Within r²SCAN, CdMg2N2 (P-3m1) is found to have a volume of 12.6 Å³/atom.

tetragonal WTa (No. 129) was studied in EAM (force field), where its volume equals 16.8 Å³/atom.

Within PBEsol+D3(BJ), cubic AlInSi (No. 216) is found to have a volume of 20.7 Å³/atom.

MgHgS2 (P-4m2) (-2% biaxial strain in the (001) plane) was studied in PBEsol, where its volume equals 23.7 Å³/atom.

Within PET-OMat-S (machine-learned potential), LiNi2Sn (Fm-3m) is found to have a volume of 13.4 Å³/atom. In experiments on LiNi2Sn (Fm-3m), the volume is 13.25 Å³/atom (diffraction).

tetragonal Al₂SbP (No. 115) was studied in PET-OMAD-S (machine-learned potential), where its volume equals 24.4 Å³/atom.

wurtzite MgSe (P63mc) was studied in PBEsol, where its volume equals 26.1 Å³/atom.

TaSiC2 (P3m1) was studied in r²SCAN+D3(BJ)-ATM, where its volume equals 12.2 Å³/atom.